DFT results

Within MACE-MPA-0 (machine-learned potential), Zr4CoNi [Cmme] is found to have a formation energy of -0.29 eV per atom.
Within r2SCAN+rVV10, Al2 Ge2 Sr3 [#71] is found to have a density of states within about 0.2 eV of the Fermi level of 0.255 states/eV per atom.
The point defect Ru_{Ge} in ilmenite-type magnesium metagermanate [#148] (1/8 substitution) was studied in r2SCAN meta-GGA, where its substitution energy equals 2.83 eV.
Within vdW-DF, CaLaInGa [F-43m] is found to have a density of states within about 0.2 eV of the Fermi level of 0.756 states/eV per atom and a mean Fermi velocity of 4.859 10⁵ m/s.
Within DFT-LDA, the point defect Ni_{Zn} (site 2 of 2) in ordered Mg0.25Zn0.75O [#12] (x_Ni = 8.33%) is found to have a net spin moment of the cell of 2.031 μB and a largest spin moment on one atom of 1.560 μB.
Al1 Au4 Ti3(100) [#139] (film thickness 8.8 Å) was studied in r2SCAN meta-GGA (remark: doubtful: it includes the strain energy of another functional's geometry), where its surface energy equals 1.42 J/m².
The (0001) surface of Li2ZnSi [P63/mmc] (8.1 Å film) was studied in rVV10, where its surface energy equals 0.52 J/m².
Within HSE06 hybrid DFT, Cu2 O2 Se2 Sr2 Zn1(100) [#139] (film thickness 6.0 Å) is found to have a calculated smallest direct gap of 1.199 eV. Experimentally, bulk Cu2 O2 Se2 Sr2 Zn1 (I4/mmm) has a band gap of 2.2 eV.